DFT results

HgSiF6 in R-3
functional: vdW-DF2
remark: without LO-TO splitting
top optical phonon: 624 cm⁻¹

NiAs-type aluminium arsenide in P6<sub>3</sub>/mmc
functional: PET-MAD-S 1.6 (machine-learned potential)
remark: without LO-TO splitting
top optical phonon: 387 cm⁻¹
experiment: AlAs (zinc blende, F-43m): highest zone-centre phonon = 363 cm⁻¹ (Raman)

tetragonal Al1 Bi2 In1 in I-42d, lattice parameters set to InGaBi<sub>2</sub> values
functional: DFT (PBEsol)
remark: without LO-TO splitting
top optical phonon: 281 cm⁻¹

orthorhombic Pd2 Ti3 W1 in Cmmm, under an applied pressure of 1.5 GPa
functional: PET-MAD-S 1.6 (machine-learned potential)
remark: without LO-TO splitting
top optical phonon: 270 cm⁻¹

rhombohedral Mn2 Ta3 in R-3m
functional: DFT (r2SCAN)
remark: without LO-TO splitting
top optical phonon: 266 cm⁻¹

rhombohedral Hg1 S4 Te2 Zn5 in R3, under +3% shear between [11-20] and [0001]
functional: hybrid DFT (HSE06)
remark: without LO-TO splitting
top optical phonon: 309 cm⁻¹

Ta10ZrV in C2/m
functional: DFT (r2SCAN)
remark: without LO-TO splitting
top optical phonon: 193 cm⁻¹

rhombohedral Cu1 In6 Ni2 Pd3 in R-3
functional: DFT (PBEsol)
remark: without LO-TO splitting
top optical phonon: 220 cm⁻¹

Ga5P4Sb in I-4m2
functional: MACE-MPA-0 (machine-learned potential)
remark: without LO-TO splitting
top optical phonon: 348 cm⁻¹

trigonal N6 Nb3 Ta2 Ti1 in P3m1
functional: DFT (PBEsol)
remark: without LO-TO splitting
top optical phonon: 631 cm⁻¹

rhombohedral Bi1 Li2 Nb1 O6 in R-3
functional: SevenNet-0 (machine-learned potential)
remark: without LO-TO splitting
top optical phonon: 695 cm⁻¹

hexagonal Pt1 Zn1 Zr1 in P-62m
functional: DFT (r2SCAN)
remark: without LO-TO splitting
top optical phonon: 214 cm⁻¹

rhombohedral Ir1 Li1 O2 in R-3m
functional: BEEF-vdW
remark: without LO-TO splitting
top optical phonon: 466 cm⁻¹

trigonal Hf1 Mn1 N2 in P3m1
functional: SevenNet-0 (machine-learned potential)
remark: without LO-TO splitting
top optical phonon: 541 cm⁻¹

cubic Bi1 O1 Sr3 in Pm-3m
functional: DFT (LDA)
remark: without LO-TO splitting
top optical phonon: 272 cm⁻¹

CuAl3As2S2 in P-4m2
functional: MACE-MPA-0 (machine-learned potential)
remark: without LO-TO splitting
top optical phonon: 392 cm⁻¹